First-principles data

Mn2VO6 [Pbcn, orthorhombic]
functional: r²SCAN+U
net magnetic moment: 0.78 μB/atom

Tl3VO4 [P63, hexagonal]
functional: DFT (PBE)
density: 5.83 g/cm³
energy above competing phases: -54 meV/atom
cohesive energy: 4.55 eV/atom

NiCr2GeO6 [R3, rhombohedral]
functional: r²SCAN+U
formation energy: -2.01 eV/atom

TlAuSe3 [C2/c, monoclinic]
functional: r²SCAN+rVV10
volume: 27.1 Å³/atom

Pd5AgP [P4/mmm]
functional: DFT (r2SCAN)
energy given off on taking up solid S: 0.84 eV per atom

ScReC2 [P63/mmc]
functional: DFT (PBE)
bulk modulus: 274 GPa

ordered K0.5Na0.5CoO2 [I-4, tetragonal]
functional: r²SCAN+U
net magnetic moment: 0.00 μB/atom

AgRuO3 [R-3c, rhombohedral]
functional: DFT (r2SCAN)
density: 6.71 g/cm³
energy above competing phases: -19 meV/atom
cohesive energy: 4.34 eV/atom

HgGaCl4 [P-1, triclinic]
functional: hybrid DFT (HSE06)
calculated least direct gap: 4.00 eV

Sc2FeRu [I4/mmm]
functional: DFT (r2SCAN)
volume: 16.9 Å³/atom

Ba3OsN3 [P63/m, hexagonal]
functional: DFT (r2SCAN)
volume: 23.2 Å³/atom

ordered LuCuSe1.5S0.5 [P21, monoclinic]
functional: DFT (r2SCAN)
formation energy: -1.36 eV/atom

SnPO3 [P-3, trigonal]
functional: r²SCAN+rVV10
formation energy: -1.90 eV/atom

BaLuCuS3 [Cmcm, orthorhombic]
functional: DFT (r2SCAN)
shear modulus: 35.3 GPa
Young's modulus: 89 GPa

ThTe3 [P21/m, monoclinic]
functional: vdW-DF-cx
formation energy: -0.94 eV/atom

BaPdSi2O6 [I4/mmm]
functional: r²SCAN+rVV10
formation energy: -2.67 eV/atom

Ta2O5 [Pmmm, orthorhombic]
functional: DFT (r2SCAN)
density: 7.50 g/cm³
energy above competing phases: 114 meV/atom
cohesive energy: 7.28 eV/atom
experiment: Ta2O5 (rhombic): cohesive energy 7.1745 eV per atom (0 K); Ta2O5 (α (tetragonal)): density 8.37 g/cm³ (296 K)

NaBa2N [P63/mmc]
functional: DFT (r2SCAN)
net magnetic moment: 0.04 μB/atom

Zr5ZnIn3 [P63/mcm]
functional: DFT (r2SCAN)
net magnetic moment: 0.00 μB/atom

CoAsS [P213, cubic]
functional: DFT (r2SCAN)
volume: 14.3 Å³/atom
experiment: CoAsS (Pca21): volume 14.49 Å³/atom (diffraction)

LaIrO3 [Cmcm]
functional: hybrid DFT (HSE06)
calculated least direct gap: 2.42 eV

Sm2Tl [P63/mmc]
functional: DFT (PBE)
formation energy: -0.27 eV/atom

Sr2Fe2O5 [P4/mmm, tetragonal]
functional: DFT (r2SCAN)
net magnetic moment: 0.00 μB/atom

VCrPt6 [Fm-3m, cubic]
functional: DFT (PBE)
largest atomic moment: 2.84 μB
magnetisation: 0.38 T
size of the spin polarisation at Fermi level: 65 %
lead of parallel spins over the best other order: 31 meV per magnetic atom

Be2VN3 [Cc, monoclinic]
functional: DFT (r2SCAN)
net magnetic moment: 0.00 μB/atom

SnTe [Pnma, orthorhombic]
functional: HSEsol
calculated least direct gap: 0.77 eV
density: 6.58 g/cm³
energy above competing phases: 12 meV/atom
experiment: SnTe (Fm-3m): band gap 0.18 eV, density 6.45 g/cm³ (298 K)

BiAuF6 [C2/c, monoclinic]
functional: DFT (r2SCAN)
density: 7.17 g/cm³
energy above competing phases: 45 meV/atom
cohesive energy: 3.23 eV/atom

BaSrBiF [P21/c], no spin
functional: DFT (r2SCAN)
volume: 33.7 Å³/atom

MnWO3F3 [P1, triclinic]
functional: PET-OMat, Reuss's bound at 300 K (on a structure that the potential relaxed and DFT didn't)
Reuss bulk modulus at 300 K by a learned potential: 30 GPa

AgHgVO4 [C2/c]
functional: DFT (r2SCAN)
volume: 14.8 Å³/atom
experiment: AgHgVO4 (C2): volume 14.04 Å³/atom (293 K, diffraction)

Tm2YbMg [Fm-3m, cubic]
functional: DFT (PBE)
formation energy: 0.02 eV/atom

half-Heusler TiPtSn
functional: DFT (PBE)
net magnetic moment: 0.00 μB/atom